Computed values

Task: estimate the DFT-r2SCAN result for HfTi2CN2(010) surface (No. 71) (slab thickness = 4.4 Å).
Answer: work function 2.50 eV

Q: What does DFT-PBEsol give for the (110) surface of MoCrAl (I4mm) (6.5 Å film) (remark: doubtful)?
A: The calculated energy band gap is 0.00 eV.

Task: estimate the MS2 result for PbGeSi4C4Sn2 (Cm).
Answer: N(E) within ~0.4 eV of EF 0.171 states/eV per atom

Q: What does DFT-PBEsol give for Pb substituting for Na in NaLiTaNbO6 (R3) (1 in 4) (remark: doubtful)?
A: The substitution energy E_sub is 2.99 eV.

Q: What does MACE-MPA-0 (machine-learned potential) give for AlCoNi (No. 216)?
A: The ΔEf is 0.05 eV atom⁻¹.

Task: estimate the SevenNet-0 (machine-learned potential) result for PtRhO4(010) surface (No. 65) (slab thickness = 12.8 Å).
Answer: surface energy γ 0.76 J m-2

Task: estimate the HSE06@PBE result for a 2D sheet of MoSeTe (No. 186) (number of layers: 2) (remark: doubtful).
Answer: ionization potential 5.58 eV

Q: What does DFT-r2SCAN give for the neutral V_Rh defect in L12 Rh3Ti (32-atom simulation cell)?
A: The average outward movement of the atoms coordinating the defect site is -0.016 Å and the maximum host-atom displacement is 0.021 Å.

Q: What does DFT (LDA) give for the (010) surface of SnGeSi4 (Imm2) (12.0 Å film, hydrogen-capped)?
A: The E_vac − E_CBM is 3.65 eV.

Q: What does WC give for Mo2WAl (Imm2)?
A: The N(E) within ~0.4 eV of EF is 0.698 states/eV per atom.

Q: What does DFT-PBE give for bixbyite In2O3?
A: The cell length a is 10.30 Å.
In the lab, it shows a = 10.1 Å (cubic, 300 K).

Task: estimate the DFT-PBE result for the neutral V_C defect (4-fold site) in SnSi2C3 (No. 44) (30-atom simulation cell).
Answer: maximum host-atom displacement 0.215 Å

Q: What does SevenNet-0+D3(BJ) (machine-learned potential) give for ordered In0.8Ga0.2As0.4Sb0.6 (No. 8)?
A: The ΔEf is -0.09 eV atom⁻¹.

Task: estimate the vdW-DF-cx result for a sheet of VMoO5 (P4/n) (1 layer) (remark: doubtful: it includes the strain energy of another functional's geometry).
Answer: ΔEf -2.12 eV atom⁻¹

Task: estimate the MACE-MPA-0 (machine-learned potential) result for the (111) surface of Pt (Fm-3m) (20.6 Å film).
Answer: surface energy γ 1.67 J m-2
As measured, Pt (Fm-3m) has a mean surface energy of 2.28 J/m² (polycrystal).

Task: estimate the BLYP result for sulvanite VCu3S4.
Answer: ΔEf -0.67 eV atom⁻¹

Task: estimate the DFT-PBE result for rock-salt ScSb(001) surface (No. 225) (slab thickness = 11.8 Å).
Answer: surface energy γ 0.52 J m-2

Q: What does MACE-MPA-0 (machine-learned potential) give for NiCoGeSi(100) surface (No. 4) (slab thickness = 4.5 Å)?
A: The surface energy γ is 1.03 J m-2.

Q: What does rev-vdW-DF2 give for rock-salt KH(110) surface (slab thickness = 4.0 Å) (remark: doubtful: it includes the strain energy of another functional's geometry)?
A: The surface energy γ is 0.34 J m-2.

Q: What does DFT-PBEsol give for ordered W0.75Mo0.25O3 (No. 99)?
A: The cell length a is 5.298 Å, the c is 7.925 Å, the theoretical density is 6.266 g/cm^3, the nearest-neighbor distance averaged over all atoms is 1.813 Å and the mean bond length at the W site for 5-fold coordination is 1.865 Å.

Task: estimate the PET-OMat-S+D3(BJ) (machine-learned potential) result for ordered In0.4Ga0.4Al0.2P0.8As0.2 (No. 8).
Answer: longitudinal wave velocity of the polycrystalline aggregate 5.319 km/s, isotropic aggregate VS 2.973 km/s and elastic Debye temperature θD 348.3 K

Q: What does HSE06@PBE give for GaLiS2(10-10) surface (No. 164) (slab thickness = 12.2 Å)?
A: The calculated energy band gap is 2.33 eV.
As measured, bulk GaLiS2 (orthorhombic Pna21) has a band gap of 4.15 eV (single crystal, optical absorption).

Q: What does AM05 give for MoW2Si6(001) surface (No. 21) (slab thickness = 13.3 Å)?
A: The work function is 4.15 eV.

Task: estimate the DFT-PBE result for Te2MoO9 (No. 164) (remark: doubtful: it includes the strain energy of another functional's geometry).
Answer: ΔEf -0.81 eV atom⁻¹